Simulation summary

DFT-PBEsol run on magnesium silicon arsenide (P3m1) finished: lattice constant a = 4.020 Å, lattice constant c = 6.835 Å, density = 3.510 g/cm³, mean distance to the nearest neighbour = 2.381 Å, shortest distance between two atoms = 2.258 Å
DFT-PBEsol run on TiO2-II (Pbcn) finished: lattice constant a = 4.538 Å, lattice constant b = 5.495 Å, lattice constant c = 4.879 Å [experiment: a = 4.531, b = 5.501, c = 4.906 Å (powder, on the paper's own axes)]
DFT-r2SCAN run on Na₂NBr (P-6m2), O on the N site (O(N)), 1 out of 8 finished: lattice constant a = 3.970 Å, lattice constant c = 11.88 Å, mean distance from the doped site to its nearest neighbour = 1.654 Å, change in volume per atom = -0.690 %
PBE+D3(BJ) run on Sb2STe2 (R3m), As substituting for Te (3-fold site), 12.5% As finished: lattice constant a = 4.089 Å, lattice constant c = 28.56 Å, mean distance from the doped site to its 3 nearest neighbours = 2.747 Å, change in volume per atom = -3.052 %
DFT-PBEsol run on CaPt₅ (P6/mmm), Sr on the Ca site (Sr(Ca)), 1 out of 6 finished: lattice constant a = 5.326 Å, lattice constant c = 4.372 Å, mean distance from the doped site to its 18 nearest neighbours = 3.339 Å, change in volume per atom = 0.469 %
DFT (LDA) run on PtPdNi₂Si₂ (P3m1) finished: lattice constant a = 3.853 Å, lattice constant c = 5.970 Å, density = 10.28 g/cm³, mean distance to the nearest neighbour = 2.301 Å, shortest distance between two atoms = 2.194 Å
DFT-r2SCAN run on TaNbN2 (Cmc21) finished: lattice constant a = 5.762 Å, lattice constant b = 5.889 Å, lattice constant c = 5.100 Å, density = 11.59 g/cm³, mean distance to the nearest neighbour = 2.222 Å, shortest distance between two atoms = 2.222 Å
DFT-r2SCAN run on Ag₁₁CuSn₄ (Fmm2) finished: lattice constant a = 9.550 Å, lattice constant b = 11.89 Å, lattice constant c = 10.40 Å